DFT results

Formula, Symmetry, Case, Method, Remark, Result, experimental value
In3PtPd2Ti3, P-62m, uniaxial [0001] strain of +1.2%, r2SCAN, -, net magnetic moment μ 0.24 Bohr magnetons per atom, -
MoTi6Nb, P4/mmm, -, SevenNet-l3i5 (machine-learned potential), -, formation enthalpy -0.06 eV per atom, -
beta-InSe, -, pressurized to 1 GPa, LDA, without LO-TO splitting, highest Γ-point phonon frequency 239 cm^-1, InSe (P63/mmc) at ambient pressure: highest zone-centre phonon 227 cm⁻¹ (micro-Raman at room temperature)
AlLiPdSc, I-4m2, -, BEEF-vdW, -, bulk elastic modulus 88 GPa, -
Zn5Ag, Cmmm, uniaxial [010] strain of -0.75%, r2SCAN+rVV10, -, volume per atom 14.3 A^3/atom, -
rock-salt InP, -, uniaxial [110] strain of +1.6%, GAM, -, calculated electronic band gap 0.00 eV, "unstrained InP (phase not stated): band gap 1.35 eV (direct, approximate)"
Mo3CAs, Cmcm, "+1.5% biaxial strain in the (001) plane, other dimensions held", MS1, -, density of states within about 0.2 eV of the Fermi energy 0.759 states/eV per atom, -
Mo3TiSe5Te3, Cm, "(100) biaxial strain, ε∥ = +2.25%, ε⊥ = 0", r2SCAN+D3(BJ), -, density of states within about 0.4 eV of the Fermi energy 0.384 states/eV per atom; strain-induced change in total energy 10.34 meV/atom; mean in-plane stress (negative in compression) 3.081 GPa, -
Cr2HfN, Immm, -, PET-OMat-S (machine-learned potential), -, volume per atom 13.2 A^3/atom, -
Mg4Te2I3Br, Cm, -, r2SCAN+D3(BJ)-ATM, -, lowest zone-center optical phonon frequency (negative if imaginary) 48.62 cm^-1; ⟨ε∞⟩ 4.728; orientationally averaged refractive index in the long-wavelength limit 2.174, -
zinc-blende CdSe, F-43m, -, LDA, -, GH 15.70 GPa; aggregate Young's modulus Y (VRH) 43.19 GPa; Poisson's ratio (Voigt–Reuss–Hill average) 0.375; longitudinal sound speed in the polycrystalline material 3.707 km/s; isotropic aggregate VS 1.656 km/s, "CdSe (F-43m): Young's modulus 53 GPa (film, on GaSb (211)B substrate, nanoindentation); CdSe (P63mc): shear modulus 15.29 GPa (polycrystal, 295 K, from pulse-echo speeds of sound), Poisson's ratio 0.37, longitudinal speed of sound 3.68 km/s (polycrystal, 295 K, ultrasonic pulse-echo), transverse speed of sound 1.59 km/s"
RhCr, Pm-3m, -, r2SCAN+SOC, -, density of states within about 0.2 eV of the Fermi energy 1.057 states/eV per atom; maximum spin magnetic moment on a single atom 2.991 μ_B; maximum absolute m_orb over all atomic sites 0.023 μ_B; total energy with respect to the Pmma structure -125.1 meV/atom, -
Li2PbF6, P-31m, -, BLYP, -, GH 27.34 GPa; aggregate Young's modulus Y (VRH) 69.01 GPa; elastic tensor component C11 80.21 GPa; elastic tensor component C12 26.58 GPa; elastic tensor component C13 35.16 GPa, -
rhombohedral LaOF, R-3m, -, rVV10, -, calculated electronic band gap 4.07 eV, -
AuScLu2O6, P-1, -, revPBE0, -, lowest photon energy hν with α ≥ 10 μm⁻¹ 4.815 eV; reflectance at 589 nm 12.78 %; RI at 589 nm 2.113; extinction coefficient κ (λ = 589 nm) 0.000; RI at 193 nm 2.088; extinction coefficient κ (λ = 193 nm) 0.411, -
InGdS2, R-3m, -, LDA, -, maximum spin magnetic moment on a single atom 6.904 μ_B, -
Ca2Pb3O8, C2/m, -, TM, doubtful, directionally averaged hole effective mass (harmonic mean) 4.021 m0, -
Ni2Co7Y3, R-3m, -, r2SCAN, -, density of states within about 0.4 eV of the Fermi energy 0.951 states/eV per atom; spin polarization ratio near the Fermi energy -58.94 %; maximum spin magnetic moment on a single atom 1.697 μ_B, -
AlRu12Si3, P4/mmm, -, PBEsol, -, formation enthalpy 0.03 eV per atom, -
Al2Co5Ir, Amm2, -, HSE12, -, calculated electronic band gap 0.00 eV, -
ZrTe2, P63mc, -, rev-vdW-DF2, -, density of states within about 0.2 eV of the Fermi energy 0.353 states/eV per atom, -
Pb2Co2Ba, I4/mmm, -, r2SCAN, -, net magnetic moment μ 0.58 Bohr magnetons per atom, -
Au2Mo, Cmcm, in the MoPd2 lattice, PBEsol, -, calculated electronic band gap 0.00 eV, -
half-Heusler BiNiHo, -, -, PBEsol+SOC, -, density of states within about 0.2 eV of the Fermi energy 1.316 states/eV per atom; maximum spin magnetic moment on a single atom 3.522 μ_B; maximum absolute m_orb over all atomic sites 3.796 μ_B, -
Zn2CdMgO4, R3m, uniaxial [0001] strain of -1%, mBJ, -, calculated smallest direct gap 1.978 eV, -
alpha-FeBiO3, -, shear strain of +5.4% between the [1-100] and [11-20] directions, HSE06, doubtful, directionally averaged hole effective mass (harmonic mean) 1.795 m0, -
CaHfO3, R-3, -, HSE06, -, calculated electronic band gap 6.78 eV, -
SiGe, P-4m2, +1.5% biaxial strain in the (100) plane, SCAN, -, lowest photon energy hν with α ≥ 10 μm⁻¹ 2.088 eV; reflectance at 589 nm 43.86 %; RI at 589 nm 4.867; extinction coefficient κ (λ = 589 nm) 0.505; RI at 193 nm 0.936; extinction coefficient κ (λ = 193 nm) 2.735, -
RuCu2O5, I4mm, -2.4% biaxial strain in the (001) plane, rev-vdW-DF2, -, density of states within about 0.2 eV of the Fermi energy 0.219 states/eV per atom; strain-induced change in total energy 13.39 meV/atom; mean in-plane stress (negative in compression) -5.408 GPa, -
langasite Ba3Fe3Si2TaO14, -, ↑↑↓, SOGGA, -, maximum spin magnetic moment on a single atom 3.881 μ_B; ΔE vs. the FM-start solution -56.62 meV per Fe atom, -
Mg3S2Se, Cm, -, WC, doubtful: it includes the strain energy of another functional's geometry, formation enthalpy -1.36 eV per atom, -
ScRb2SbSe4, P2/m, -, vdW-DF-cx, -, formation enthalpy -1.28 eV per atom, -